{"formula": "AlBP2", "sg": "P3m1", "xc": "PBEsol", "a [Å]": 3.486, "c [Å]": 5.989, "crystal density [g cm⁻³]": 2.628, "average nearest-neighbor distance [Å]": 2.079, "smallest first-neighbour distance of phosphorus [Å]": 1.977, "d_max from P to its first coordination shell [Å]": 2.373}
{"formula": "HgNa2O2", "sg": "I4/mmm", "xc": "PBEsol", "a [Å]": 3.399, "c [Å]": 13.35, "crystal density [g cm⁻³]": 5.996, "average nearest-neighbor distance [Å]": 2.127, "measured": "a = 3.42 Å"}
{"formula": "Mg3NF3", "sg": "Pm-3m", "case": "biaxially strained by -1.2% in the (111) plane", "xc": "PBEsol", "a [Å]": 4.185, "crystal density [g cm⁻³]": 3.261, "average nearest-neighbor distance [Å]": 2.092, "smallest first-neighbour distance of magnesium [Å]": 2.092, "d_max from Mg to its first coordination shell [Å]": 2.092, "perpendicular strain ε_⊥ along the (111) normal [%]": 0.576, "measured": "unstrained Mg3NF3 (Pm-3m): a = 4.216 Å (diffraction); unstrained Mg3NF3 (cubic, Pm-3m): density = 3.18 g/cm³ (X-ray density, powder X-ray diffraction)"}
{"formula": "InTi2C MAX phase", "case": "P = 7.5 GPa", "xc": "PBEsol", "a [Å]": 3.061, "c [Å]": 13.78, "crystal density [g cm⁻³]": 6.611, "average nearest-neighbor distance [Å]": 2.296, "smallest first-neighbour distance of indium [Å]": 2.934, "d_max from In to its first coordination shell [Å]": 3.061, "measured": "InTi2C (MAX phase, P63/mmc) at ambient pressure: a = 3.13, c = 14.06 Å; InTi2C (P63/mmc) at ambient pressure: density = 6.2 g/cm³ (theoretical density from lattice parameters)"}
{"formula": "Ru2LaSi2", "sg": "I4/mmm", "xc": "PBEsol", "a [Å]": 4.199, "c [Å]": 9.849, "crystal density [g cm⁻³]": 7.597, "average nearest-neighbor distance [Å]": 2.546, "measured": "a = 4.22, c = 9.951 Å (diffraction)"}
{"formula": "beta-AlLi", "sg": "Fd-3m", "case": "P = 10 GPa", "xc": "PBEsol", "a [Å]": 6.011, "crystal density [g cm⁻³]": 2.074, "average nearest-neighbor distance [Å]": 2.603, "smallest first-neighbour distance of aluminum [Å]": 2.603, "d_max from Al to its first coordination shell [Å]": 2.603, "volume change [%]": -13.93, "measured": "AlLi (δ, cubic, Fd-3m) at ambient pressure: density = 1.725 g/cm³; AlLi (NaTl type, Fd-3m) at ambient pressure: a = 6.376 Å (300 K)"}
{"formula": "D022 Al3Ti", "case": "+2% strain applied along the [110] axis", "xc": "PBEsol", "a [Å]": 3.855, "c [Å]": 8.512, "crystal density [g cm⁻³]": 3.382, "average nearest-neighbor distance [Å]": 2.699, "smallest first-neighbour distance of aluminum [Å]": 2.699, "d_max from Al to its first coordination shell [Å]": 2.871, "measured": "unstrained Al3Ti (D0_22, I4/mmm): a = 3.84, c = 8.58 Å; unstrained Al3Ti (I4/mmm): density = 3.371 g/cm³ (X-ray density)"}
{"formula": "antifluorite Be2C", "xc": "PBEsol", "a [Å]": 4.313, "crystal density [g cm⁻³]": 2.486, "average nearest-neighbor distance [Å]": 1.868, "measured": "a = 4.33 Å (CaF2 type), density = 2.42 g/cm³"}
{"formula": "vacancy-ordered double perovskite SnRb2Cl6", "xc": "r²SCAN", "a [Å]": 10.16, "crystal density [g cm⁻³]": 3.185, "average nearest-neighbor distance [Å]": 2.702, "measured": "a = 10.12 Å (K2PtCl6 type (J11))"}
{"formula": "L21 AlCu2Ti", "case": "P = 16 GPa", "xc": "PBEsol", "a [Å]": 5.786, "crystal density [g cm⁻³]": 6.925, "average nearest-neighbor distance [Å]": 2.505, "smallest first-neighbour distance of copper [Å]": 2.505, "d_max from Cu to its first coordination shell [Å]": 2.505, "volume change [%]": -8.514, "measured": "AlCu2Ti (Fm-3m) at ambient pressure: a = 6.024 Å"}
{"formula": "ScAlN2", "sg": "P4/nmm", "case": "+0.8% biaxial strain in the (001) plane", "xc": "r²SCAN", "a [Å]": 3.106, "c [Å]": 8.397, "crystal density [g cm⁻³]": 4.098, "average nearest-neighbor distance [Å]": 1.997, "smallest first-neighbour distance of scandium [Å]": 2.121, "d_max from Sc to its first coordination shell [Å]": 2.324}
{"formula": "ordered Hg0.5Zn0.5Se0.5Te0.5", "sg": "Pmm2", "xc": "PBEsol", "a [Å]": 4.274, "cell length b [Å]": 4.327, "c [Å]": 6.115, "crystal density [g cm⁻³]": 6.940, "average nearest-neighbor distance [Å]": 2.569}